Simulation summary

The (100) surface of YSc4N5 (C2/m) (13.9 Å thin film) was studied in PBEsol, where its electron affinity (EA) equals 3.6 eV.

Within PBEsol, the (11-20) surface of PtCdAl4 (R-3m) (4.3 Å film) is found to have an E_vac − E_F of 4.2 eV.

Al substituting for Cd (site 5 of 6) in Cd3S2Se (P3m1) (1 in 18) was studied in PBE, where its a equals 4.245 Å, its unit-cell parameter c equals 20.77 Å, its ⟨d⟩ from the doped site to its 4 NNs equals 2.444 Å and its lattice volume change on a per-atom basis equals -0.276 %.

Within PBE+D3(BJ), neutral In(Ga) (site 2 of 2) in ordered In0.75Ga0.25N (Pm) (32-atom supercell, referenced to the pure elements) (remark: doubtful: it includes the strain energy of another functional's geometry) is found to have a defect formation energy of 0.8 eV.

Within r2SCAN, the (100) surface of ordered Hf0.5Ti0.5Si (Pmn21) (9.2 Å thin film) (remark: doubtful: it includes the strain energy of another functional's geometry) is found to have a surface energy of 2.0 J/m2.

Within r2SCAN, the (11-20) surface of ordered Zr0.5Ti0.5C (R-3m) (4.8 Å thin film) is found to have an electronic density of states near the Fermi level (within about 0.2 eV) of 0.444 states/eV per atom.

Zn substituting for Ga (site 3 of 4) in InGaSe2 (Pm) (1 in 8) was studied in PET-MAD-S 1.6+D3(BJ) (machine-learned potential), where its energy of substitution equals 0.2 eV.

Within r²SCAN+D3(BJ), a 2D form of ordered GaSe0.25S0.75 (Cm) (1-layer) is found to have a mean nearest-neighbour distance of 2.348 Å, a thickness excluding van der Waals radii of 4.703 Å, an a of 3.630 Å and a b lattice parameter of 6.280 Å.

B4SbP3 (P-43m) was studied in PBE (remark: doubtful: it includes the strain energy of another functional's geometry), where its ΔE_mix vs. F-43m BP and F-43m BSb equals 114.8 meV per atom.

Within PBEsol, Te(Br) in CuAgBr2 (P-4m2) (substituted fraction x = 1/16) (remark: doubtful) is found to have a ⟨d⟩ from the doped site to its 4 NNs of 2.537 Å.

Within RPBE+D3, the (001) surface of BeO (P42/mnm) (4.0 Å film) (remark: doubtful: it includes the strain energy of another functional's geometry) is found to have a surface energy of 2.5 J/m2.

Within LDA, Si5C3Ge2 (Cm) (remark: doubtful: it includes the strain energy of another functional's geometry) is found to have a formation energy from the elements of 0.2 eV/atom.

Fe(Zn) in wurtzite ZnS (P63mc) (with 5.56% iron) was studied in HSE06 (remark: doubtful), where its calculated largest eigenvalue gap in the neighborhood of the Fermi level equals 3.202 eV. As measured, undoped ZnS (2H, P63mc) has a band gap of 3.91 eV (2 K, gap at Gamma).

In2AsO5 (P-1) was studied in PBE, where its polycrystalline shear modulus in the Voigt-Reuss-Hill approximation equals 38.96 GPa, its Young's modulus (Voigt–Reuss–Hill average) equals 99.42 GPa, its ω_max(Γ) of the simulation cell equals 796.6 cm⁻¹, its polycrystalline Poisson's ratio ν (Hill average) equals 0.276, its aggregate compressional wave velocity V_P equals 4.686 km/s and its polycrystalline transverse sound velocity equals 2.607 km/s.

Within rev-vdW-DF2, a 2D form of 2H-WS2 (P63/mmc) (2-layer-thick film) is found to have a mean nearest-neighbour distance of 2.417 Å, a thickness excluding van der Waals radii of 9.386 Å and an average layer-to-layer distance of 6.230 Å.

BiSb3Te6 (Cm) was studied in B3LYP, where its calculated largest eigenvalue gap in the neighborhood of the Fermi level equals 0.723 eV and its calculated HOMO-LUMO energy gap ΔE_HL equals 0.723 eV. Experimentally, BiSb3Te6 (alloy, R-3m) has a band gap of 0.17 eV (FTIR absorption edge).

The (100) surface of CuZnAl4 (I422) (12.4 Å film) was studied in PBEsol, where its E_vac − E_F equals 4.4 eV.

The (001) surface of MnFe2Co2 (Immm) (6.1 Å film) was studied in PBEsol (remark: doubtful), where its electronic density of states near the Fermi level (within about 0.2 eV) equals 1.448 states/eV per atom, its electron spin polarization in an energy window around E_F equals -47.53 % and its max. atomic spin moment m_s equals 1.821 Bohr magnetons.

BaAl2Si2 (Pnma) was studied in WC, where its electronic density of states near the Fermi level (within about 0.4 eV) equals 0.142 states/eV per atom.

Within MACE-MPA-0 (machine-learned potential), the (100) surface of ordered W0.5Mo0.5Si2 (C2/m) (3.9 Å thin film) is found to have a surface energy of 2.2 J/m2.

Within PBE, neutral V(Si) in SnGeSi2O8 (Cmmm) (24-atom host supercell) is found to have a total spin magnetic moment of the cell of 3.969 Bohr magnetons and a max. atomic spin moment m_s of 0.372 Bohr magnetons.

The (11-20) surface of CaCN2 (R-3m) (7.4 Å thin film) was studied in LAK (remark: doubtful: it includes the strain energy of another functional's geometry), where its surface energy equals 0.8 J/m2.

The (11-20) surface of CdHgSSe (R3m) (6.4 Å thin film) was studied in HSE03, where its electron affinity (EA) equals 4.2 eV.

PbSnSSe (R3m) was studied in PBEsol, where its lowest optical-branch frequency at the BZ center (negative for an imaginary mode) equals 43.70 cm⁻¹.

A 2D form of TaSnSe4 (P2/m) (1-layer) was studied in LDA, where its E_vac − E_F equals 5.6 eV.

The (11-20) surface of HfSiC2 (R3m) (9.8 Å thin film) was studied in PBEsol, where its electron affinity (EA) equals 3.0 eV.

Within PBEsol, In2GaAlAs4 (Cm) is found to have a formation energy from the elements of -0.3 eV/atom.

The (110) surface of zircon-type BiVO4 (7.7 Å thin film) was studied in r2SCAN, where its mean nearest-neighbour distance equals 1.818 Å, its z_max − z_min of the slab's atomic positions equals 7.002 Å and its minimum distance between any two atoms equals 1.670 Å.

A neutral Pt vacancy in PtNiTe2 (R3m) (28-atom cell, from the pure elements) was studied in PBEsol, where its defect formation energy equals 1.1 eV.

SiGe (Pmma) (under +3% of biaxial strain in the (010) plane ({110} on the underlying cubic axes)) was studied in GFN1-xTB (tight binding), where its calculated HOMO-LUMO energy gap ΔE_HL equals 0.000 eV.

Within optB88-vdW, the (100) surface of BaZnOS (Cmcm) (7.8 Å thin film) is found to have an electron affinity (EA) of 2.0 eV.

Neutral V(As) in Ga3PAsSb (Imm2) (30-atom supercell, referenced to the pure elements) was studied in PBE+D3(BJ) (remark: doubtful: it includes the strain energy of another functional's geometry), where its defect formation energy equals 3.0 eV.